DFT results

tetragonal Ag2CaLi2 [No. 123] | r2SCAN meta-GGA | calculated energy band gap 0.0 eV
trigonal Ta2Mn4O9 [No. 165] | HSE06 hybrid DFT | calculated energy band gap 4.0 eV [experiment: band gap 3.5 eV (powder, UV-vis diffuse reflectance)]
Ca4Ti3SnSi4O20 [P-1] | HSE06 hybrid DFT | calculated energy band gap 5.0 eV
orthorhombic Ba2Sb2O7 [No. 74] | HSE06 hybrid DFT | calculated energy band gap 2.9 eV
orthorhombic Pt4CaSi2 [No. 62] | r2SCAN meta-GGA | calculated energy band gap 0.0 eV
cubic SnCa48Ge7O64 [No. 225] | HSE06 hybrid DFT | calculated energy band gap 4.4 eV
zinc metagermanate ilmenite | an optimally tuned hybrid with spin-orbit coupling | calculated energy band gap 5.2 eV
Fe-langasite TaFe3Sr3Si2O14 | PBE0 | calculated energy band gap 5.0 eV
cubic Rh3UB [No. 221] | r2SCAN meta-GGA | calculated energy band gap 0.0 eV
orthorhombic CuNi2Ti [No. 59] | r2SCAN meta-GGA | calculated energy band gap 0.0 eV
trigonal HgAs2 [No. 164] | HSE06 hybrid DFT | calculated energy band gap 0.6 eV
Mg2Cd2Te3Se [Cm] | HSE06 hybrid DFT | calculated energy band gap 2.1 eV
orthorhombic Zn5Te4S [No. 44] | r²SCAN+rVV10 | calculated energy band gap 1.4 eV
cubic Sn3Sr24CO32 [No. 221] | r²SCANh | calculated energy band gap 2.5 eV
CsCl-type BiTh | r2SCAN meta-GGA | calculated energy band gap 0.0 eV
triclinic Al8In7Cu16SbSe16S16 [No. 1] | r²SCANh | calculated energy band gap 1.7 eV